DFT results

## YCo3Ni2 (space group P6/mmm, No. 191)
r²SCAN+rVV10 results
density: 7.87 g/cm³
energy above competing phases: 52 meV/atom
cohesive energy: 4.99 eV/atom
states at Fermi level: 0.95 per eV per atom

## CuSe2Cl (space group I212121, No. 24)
r²SCAN+rVV10 results
net magnetic moment: 0.00 μB/atom

## orthorhombic LaFeO3, transition: Néel
r²SCAN+U fit to orders, Monte Carlo results
Néel temperature by the fit to orders: 614 K
observed: Néel temperature 750 K (perovskite, G-type)

## NbRhP (space group Pnma, No. 62)
DFT (PBE) results
density: 8.74 g/cm³
energy above competing phases: -68 meV/atom
cohesive energy: 6.32 eV/atom
states at Fermi level: 0.68 per eV per atom

## SrRh4Sn2 (space group I4/mcm, No. 140)
DFT (PBE) results
formation energy: -0.40 eV/atom

## Na3VO4 (space group Pmn21, No. 31), spin-restricted
r2SCAN meta-GGA results
volume: 14.7 Å³/atom

## K2PdBr4 (space group P4/mmm)
HSE06 hybrid DFT results
calculated least direct gap: 2.59 eV
observed: optical gap 1.82 eV (single crystal, 8 K, optical absorption)

## EuRe4B4 (space group P42212)
DFT (PBE) results
bulk modulus: 246 GPa

## LiEuF3 (space group Pnma, No. 62), metal: Li
r2SCAN meta-GGA results
reduction limit against Li: 0.21 V
capacity for Li of the first step of reduction: 248 mAh/g
oxidation limit against Li: 2.61 V
capacity for Li of the first step of oxidation: 62 mAh/g

## Cs2H17 (space group Pmm2, No. 25)
G0W0@HSE06 results
least direct gap by G0W0 from HSE06: 5.75 eV
excess of the least direct gap over the band gap by G0W0 from HSE06: 0.00 eV

## Ni3Bi2S2 (space group F222, No. 22)
r2SCAN meta-GGA results
formation energy: -0.27 eV/atom

## CsBaAl2Si2 (space group P-3m1, No. 164)
r2SCAN meta-GGA results
shear modulus: 29 GPa
Young's modulus: 69 GPa

## AgCrSe2 (space group R3m, No. 160)
spin-polarised G0W0@HSE06 (with PBE+U's spin-orbit coupling added) results
splitting of the conduction edge between the spins by G0W0 from HSE06 with spin-orbit coupling: 0.00 eV
band gap by G0W0 from HSE06 with spin-orbit coupling: 1.46 eV
margin from the conduction edge up to the lowest empty d level by G0W0 from HSE06 with spin-orbit coupling: 0.00 eV

## Na2H2S3O10F2 (space group P2/c)
r²SCAN+rVV10 results
net magnetic moment: 0.00 μB/atom

## TaPdPt (space group Ama2, No. 40)
r2SCAN meta-GGA results
volume: 16.0 Å³/atom

## CeIr2Ge2 (space group P4/nmm, No. 129)
r2SCAN meta-GGA results
volume: 18.2 Å³/atom
observed: volume 18.14 Å³/atom (diffraction)

## orthorhombic Sr2Si
HSE06 hybrid DFT results
calculated least direct gap: 0.79 eV

## PdAs2O6 (space group P-31m)
PBEsol+DMFT at 600 K results
magnetic ions' share of the states at the poorer edge of that gap: 58 %

## CsCrBr3 (space group I4/mcm)
r²SCAN+U+rVV10 results
formation energy: -1.44 eV/atom

## AlIrS3 (space group Pna21)
HSE06 hybrid DFT results
calculated band gap: 2.35 eV

## W2Co3Si (space group P63/mmc)
r2SCAN meta-GGA results
shear modulus: 175 GPa
Young's modulus: 444 GPa

## HgSe6Br2 (space group C2/m, No. 12)
r²SCAN+rVV10 results
formation energy: -0.16 eV/atom

## TaO2F (space group P4/mmm, No. 123)
HSE06 hybrid DFT results
bulk modulus in HSE06: 195 GPa
shear modulus in HSE06: 99 GPa
Young's modulus in HSE06: 253 GPa
observed: TaO2F (Pm-3m): bulk modulus 36 GPa

## ZrTa4W3C8 (space group R-3m, No. 166)
r2SCAN meta-GGA results
density: 13.80 g/cm³
energy above competing phases: 168 meV/atom
cohesive energy: 8.03 eV/atom
states at Fermi level: 0.31 per eV per atom

## NiVS2 (space group P2/c)
r2SCAN meta-GGA results
density: 4.89 g/cm³
cohesive energy: 4.69 eV/atom

## RaCdTl (space group P63/mmc, No. 194)
r2SCAN meta-GGA results
bulk modulus: 26 GPa

## La3Au4Si4 (space group Immm, No. 71), compare: elements
BEEF-vdW results
formation energy in BEEF-vdW: -0.711 eV per atom
spread of the formation energy over BEEF-vdW's ensemble: 0.137 eV per atom

## gamma-Fe2SiO4
HSE06 hybrid DFT results
narrowing of the HSE06 gap on aligning the spins: 0.62 eV
HSE06 gap with parallel spins: 2.59 eV

## NaB3CN2 (space group Amm2)
r2SCAN meta-GGA results
shear modulus: 70 GPa
Young's modulus: 174 GPa

## LuCu3S3 (space group R-3)
HSE06 hybrid DFT results
net magnetic moment: 0.00 μB/atom

## Li2PO2N (space group Cmc21)
r2SCAN meta-GGA results
electronic permittivity by r2SCAN: 2.85

## Mn2Fe2SiP (space group P21/m, No. 11)
r2SCAN meta-GGA results
remark: the magnetic order is undecided
net magnetic moment: 1.52 μB/atom